{"compound": "LiBiI4", "space_group": "Imma", "system": "+1% biaxial strain in the (001) plane", "method": "DFT (r2SCAN)", "theoretical smallest direct gap [eV]": 2.117}
{"compound": "BaPbTi2O6", "space_group": "#99", "method": "hybrid DFT (HSE06)", "theoretical smallest direct gap [eV]": 3.495}
{"compound": "ScGe2SbTe5", "space_group": "#156", "system": "2 GPa", "method": "hybrid DFT (HSE06)", "remark": "doubtful: the step to a band edge, which was taken from another method's bands, may not hold here", "theoretical smallest direct gap [eV]": 0.484}
{"compound": "Hf3ZrO8", "space_group": "#115", "system": "biaxially strained by +3% in the (110) plane", "method": "PBE0@PBE", "theoretical smallest direct gap [eV]": 6.935}
{"compound": "GaAlAsP", "space_group": "#8", "method": "PBE+D4", "theoretical smallest direct gap [eV]": 1.599}
{"compound": "Mo2SeS3", "system": "sheet, +0.8% biaxial strain in its plane", "method": "HSE06@PBE", "theoretical smallest direct gap [eV]": 1.998}
{"compound": "InGaS2", "system": "isolated sheet", "method": "DFT-PBEsol", "theoretical smallest direct gap [eV]": 2.154}
{"compound": "InGaN2", "space_group": "#156", "system": "+2.4% strain applied along the [0001] axis", "method": "DFT (LDA)", "theoretical smallest direct gap [eV]": 0.184, "measured": "In0.5Ga0.5N (alloy, wurtzite, P63mc): band gap = 1.75 eV (film, 295 K, optical absorption)"}